Cu2BeGeTe4 (I-4) was studied in r2SCAN+rVV10, where its maximum directional lattice thermal conductivity at 300 K from the Boltzmann transport equation with r2SCAN equals 13.00 W/mK. Within DFT (r2SCAN), Ga5Rh (I4/mcm) is found to have a formation energy of -0.32 eV atom⁻¹. Within DFT (r2SCAN), CuMgInTe3 (Cm) is found to have a r2SCAN phonon thermal conductivity in the a direction at 300 K from Boltzmann transport theory of 5.59 W/mK, a BTE-calculated b-direction phonon thermal conductivity κph at 300 K in r2SCAN of 7.35 W/mK, a phonon thermal conductivity along the c axis at 300 K from r2SCAN Boltzmann transport calculations of 5.38 W/mK, a thermal-conductivity-weighted median phonon mean free path at 300 K from r2SCAN BTE calculations of 111.1 nm, a direction-averaged phonon thermal conductivity of the isotopically pure crystal at 300 K from the Boltzmann transport equation with r2SCAN of 6.27 W/mK and a fractional four-phonon contribution to the inverse lifetime of heat-carrying phonons at 300 K from Boltzmann transport theory at the r2SCAN level of 18.2 %. Bi10Ba8O27 (R-3) was studied in DFT (r2SCAN), where its cell volume per atom equals 16.7 Å3/atom. Within DFT (r2SCAN), CuDyOSe (P4/nmm) is found to have a formation energy of -2.21 eV atom⁻¹. Within PBEsol, on the structure from r2SCAN+U, YCrB2O6 (R-3) is found to have a PBEsol high-frequency dielectric constant of 4.22. TiVO3 (R3c) was studied in r2SCAN+U, where its bulk modulus K equals 195 GPa. Within DFT (r2SCAN), the (0 1 0) surface of Zn2PtBa (Cmcm) is found to have a surface energy γ of 0.62 J m-2. Within r2SCANh, of the electrons alone, at long wavelengths, Cs3IO5 (Cmcm) is found to have a n_max − n_min of 0.043 and a RI of 1.680. Within DFT (r2SCAN), Ni3Pt2B2 (C2/m) is found to have a cell volume per atom of 10.5 Å3/atom. beta-gallium selenide (temperature: 600, carriers: electrons, doping: 19) was studied in AMSET, without screening, in r2SCAN with spin-orbit coupling, where its n-type carrier mobility at 600 K computed with AMSET equals 55 cm²/(V s), its S (AMSET, ne = 10¹⁹ cm⁻³, T = 600 K) equals -414 μV/K and its maximum n-type power factor at 600 K (AMSET) equals 40.1 μW/(cm K²). chalcopyrite BeSiAs2 (temperature: 300, mass of: As, mass: 121.8) was studied in Boltzmann equation in r2SCAN+rVV10, with As's mass set to 121.8, where its coherence fraction κC/(κP + κC) at 300 K from r2SCAN BTE calculations with one element's mass modified equals 0.32 %, its 4-phonon to total scattering rate ratio τ_4ph⁻¹/τ_tot⁻¹ for heat-carrying modes with one element's mass rescaled (phonon BTE, r2SCAN, 300 K) equals 17.1 %, its mean free path Λ50 at which the normalized cumulative κ_lat reaches 0.5 (r²SCAN BTE, one element's mass modified, T = 300 K) equals 328.2 nm, its κL along a at 300 K (BTE, r2SCAN, one element's mass modified) equals 117.24 W/mK, its b-axis lattice thermal conductivity at 300 K (BTE, r2SCAN) with the atomic mass of one element changed equals 117.24 W/mK and its c-axis lattice thermal conductivity at 300 K from the Boltzmann transport equation in r2SCAN with the atomic mass of one element altered equals 118.01 W/mK. GaBe2CuTe4 (I-4) was studied in DFT (r2SCAN), where its formation energy equals -0.39 eV atom⁻¹. Within DFT (r2SCAN), the (1 0 0) surface of Ca4Al6O13 (tetracalcium trialuminate) (I-43m) is found to have a surface energy γ of 1.68 J m-2. As2S3O12 (P21/c) was studied in HSE06+D3, where its formation energy equals -1.23 eV atom⁻¹. Within DFT (r2SCAN), Bi2CoFeO6 (R3) is found to have a modulus of rigidity (G) of 61 GPa and an elastic modulus of 158 GPa. InAgSiTe4 (I-4) was studied in r2SCAN+rVV10, where its net spin moment equals 0.00 Bohr magnetons per atom. Within DFT (r2SCAN), In3Pd2Ba (Cmcm) is found to have a net spin moment of 0.00 Bohr magnetons per atom. Y2AuTe (Cmcm) was studied in DFT (r2SCAN), where its calculated density equals 7.80 g/cm^3, its E_compound − E_competing phases equals 28 meV per atom, its cohesive energy (E_coh) equals 4.73 eV atom⁻¹ and its density of states at the Fermi level equals 0.48 per eV per atom. ordered Tl3Te1.5S0.5 (C2/m) was studied in r2SCAN+rVV10, where its bulk modulus K equals 26 GPa. Within DFT (r2SCAN), Sc5N4 (R-3m) is found to have a lowest principal value of ρe-ph at 300 K from r2SCAN with any correction for spin-orbit interaction of 26.94 μΩ-cm. The (2 1 0) surface of Ti6CN2 (P42/mnm) was studied in DFT (r2SCAN), where its surface energy γ equals 2.49 J m-2. Within hybrid DFT (HSE06), Cu2SiSe3 (Cc) is found to have a net spin moment of 0.00 Bohr magnetons per atom. Ca5Si2Sb (I4/mcm) was studied in DFT-PBEsol, where its bulk modulus K equals 44 GPa. Within r2SCAN+rVV10, from the Fermi surface, Y4As3S (I4/mmm) is found to have an average plasma frequency of 3.86 eV. L21 AlZrCu2 (pH: 7) was studied in a Pourbaix diagram (r2SCAN, with tabulated energies of ions and oxides), where its energy above the Pourbaix hull at pH = 7 and E = 1.23 V equals 5.05 eV atom⁻¹, its dissolved plus gaseous atom fraction on an O- and H-free basis (pH = 7, E = 1.23 V) equals 0.00 % and its volume of O-bearing solid corrosion products normalized to the volume of material consumed (pH 7, 1.23 V) equals 2.1. Within r2SCANh, of the electrons alone, at long wavelengths, Na2Ti6O13 (sodium hexatitanate) (C2/m) is found to have a n_max − n_min of 0.241 and a RI of 2.120. Within HSEsol, In2GeSe (I-42d) is found to have a net spin moment of 0.00 Bohr magnetons per atom. Within DFT (r2SCAN), the (1 1 2) surface of In6YLa (P4/mmm) is found to have a surface energy γ of 0.74 J m-2. Within derived from AMSET without the carriers' screening of phonons (r2SCAN's bands fitted to HSE06's, with spin-orbit coupling), and from the phonons' Boltzmann equation (r2SCAN+rVV10), OsSbTe (P21/c) is found to have a maximum n-type thermoelectric figure of merit at 300 K using the computed κL of 0.0233. CuAsO4 (C2/c) was studied in hybrid DFT (HSE06), where its theoretical band-gap energy equals 2.72 eV. Within r2SCAN+DMFT at 600 K with a fixed double counting, paramagnetic, with an assumed rate for phonons, V7Rh (Im-3m) (remark: with mostly assumed scattering) is found to have a ρ_DMFT(600 K) of 25 μΩ-cm and a DMFT Seebeck coefficient at 600 K of -11.5 μV/K.